| Crystal | Space group | Case | experiment | Method | Calculated minimum direct band gap [eV] |
|---|---|---|---|---|---|
| Ba$_{2}$TiPbO$_{6}$ | Amm2 | - | - | LDA+U | 1.364 |
| Hf2SrBaO6 | No. 123 | +3% isotropic strain within the (001) plane | - | HSE06@PBE | 5.487 |
| β-Si$_{3}$N$_{4}$ | - | initial structure: P63/m | Si3N4 (cubic spinel, Fd-3m): band gap 4.8 eV (powder, soft X-ray absorption and emission spectroscopy) | PBE | 4.474 |
| 19H-SiC | P3m1 | - | SiC (3C, F-43m): smallest direct gap 6.0 eV (298 K) | HSE06@PBE | 4.160 |